Computed values

At the HSE06 hybrid DFT level, La2TeS (space group R-3m) (remark: without LO-TO splitting) shows a highest zone-center phonon of 274 cm-1.
According to GGA-PBEsol, TiAuZn2 (space group Fm-3m, #225) has an elastic constant C44 of 77.62 GPa, a Drude plasma energy (mean over directions) of 3.692 eV, a resistivity times mean free path, ρλ (mean over directions) of 11.91 10⁻¹⁶ Ω m², a Poisson's ratio (Hill average) of 0.356, a longitudinal speed of sound in a polycrystal of 4.357 km/s and a transverse speed of sound in a polycrystal of 2.058 km/s.
At the r2SCAN meta-GGA level, YScGe (space group P4/nmm) shows a density of states within about 0.2 eV of the Fermi level of 0.723 states/eV per atom, a Drude plasma energy (mean over directions) of 2.314 eV, a Drude plasma energy (in the basal plane) of 2.310 eV, a Drude plasma energy (along c) of 2.322 eV, a resistivity times mean free path, ρλ (mean over directions) of 27.61 10⁻¹⁶ Ω m² and a resistivity times mean free path, ρλ (in the basal plane) of 27.79 10⁻¹⁶ Ω m².
According to GGA-PBEsol, LaRhAsF (space group P4/nmm, #129) has an elastic constant C33 of 158.1 GPa, an elastic constant C44 of 72.77 GPa, a Poisson's ratio (Hill average) of 0.273, a longitudinal speed of sound in a polycrystal of 5.110 km/s, a transverse speed of sound in a polycrystal of 2.855 km/s and an elastic Debye temperature of 366.1 K.
According to MS-PBEl, SrZnO2 (space group P4/mmm, #123) has a density of states within about 0.2 eV of the Fermi level of 0.071 states/eV per atom.
Measurements on unstrained LaFeO3 (orthorhombic perovskite, Pnma) find a saturation moment per atom of 0.0088 μB (single crystal, in a saturating field, weak ferromagnetic moment of canted antiferromagnet). According to GGA-PBEsol, rhombohedral LaFeO3 (space group R-3c) (-3% uniaxial strain along [0001], other dimensions held) has a magnetic moment of 0.5 μB/atom.
At the GGA-PBEsol level, 2-MnP4 (under biaxial strain of +2% in the (010) plane) shows an energy relative to the unstrained cell of 13.87 meV/atom and a mean in-plane stress, positive in tension of 7.505 GPa.
At the HSE06 hybrid DFT level, KNa2AuS2 (space group Pnnm, #58) shows a formation energy of -1.0 eV/atom.
At the PET-OMAD-S (machine-learned potential) level, AlGa3P2Sb2 (space group C2) (-1% biaxial strain in the (100) plane) shows a volume of 24 Å³/atom.
According to r2SCAN+D3(BJ), NaAuS2 (space group P4/mbm, #127) (remark: doubtful: it includes the strain energy of another functional's geometry) has a formation energy of -0.6 eV/atom.
According to HSE06 hybrid DFT, ZrTaNb2N4 (space group Pmm2, #25) (remark: doubtful: it includes the strain energy of another functional's geometry) has a formation energy of -1.4 eV/atom.
According to DFT-LDA, Al2GeSe (space group I-42d, #122) has a formation energy of -0.3 eV/atom.
According to EAM (force field), Ta2Co (space group I4/mcm, #140) (under biaxial strain of -2% in the (001) plane) has a lowest optical phonon at the zone centre (negative if imaginary) of 61.03 cm⁻¹.
Experimentally, unstrained In2S3 (beta, tetragonal, I41/amd) has a band gap of 2.0 eV (single crystal, optical absorption). At the HSE12 level, In2S3 (space group Imm2, #44) (uniaxial strain ∥ [100]: +2%, transverse dimensions constant) shows a calculated band gap of 2.2 eV.
According to MACE-MPA-0 (machine-learned potential), GaAl3Sb3As (space group R3m, #160) has a formation energy of -0.2 eV/atom.
At the r2SCAN+D3(BJ)-ATM level, MoNb2TaC4 (space group Pmmm, #47) shows a density of states within about 0.2 eV of the Fermi level of 0.397 states/eV per atom.
At the PET-OMAD-S (machine-learned potential) level, ScInZnSe3 (space group Cmcm, #63) (under biaxial strain of +1% in the (010) plane) shows an energy relative to the unstrained cell of 1.201 meV/atom and a mean in-plane stress, positive in tension of 0.806 GPa.
According to GGA-PBEsol, ordered GaP0.6As0.4 (space group R3m, #160) (remark: doubtful) has a mean electronic relative permittivity of 11.73, a mean lattice thermal conductivity at 300 K of 32.32 W/(m K), a lattice thermal conductivity across the c axis at 300 K of 36.16 W/(m K), a lattice thermal conductivity along the c axis at 300 K of 24.65 W/(m K), a mean lattice thermal conductivity at 300 K with a single isotope of each element of 33.24 W/(m K) and a long-wavelength refractive index (mean over directions) of 3.425.
According to rVV10, WTiMo2Te8 (space group Pmm2, #25) (external pressure of 0.5 GPa) has a volume of 27 Å³/atom.
At the r2SCAN meta-GGA level, Sc3Y2GaN6 (space group P-6m2, #187) shows an electron effective mass of 0.54 m_e.
At the r2SCAN meta-GGA level, CuSbTe2 (space group Pnma, #62) (remark: doubtful) shows an electron effective mass of 0.34 m_e.
According to LAK, AgB (space group P-3m1) (remark: doubtful: it includes the strain energy of another functional's geometry) has a formation energy of 0.5 eV/atom.
According to MACE-MPA-0 (machine-learned potential), Sn4Ge7Si (space group P3m1, #156) has a bulk modulus of 61 GPa.
At the GGA-PBEsol level, ZrHf2W (space group P4/mmm, #123) (remark: doubtful) shows a resistivity at 300 K of 54 μΩ cm.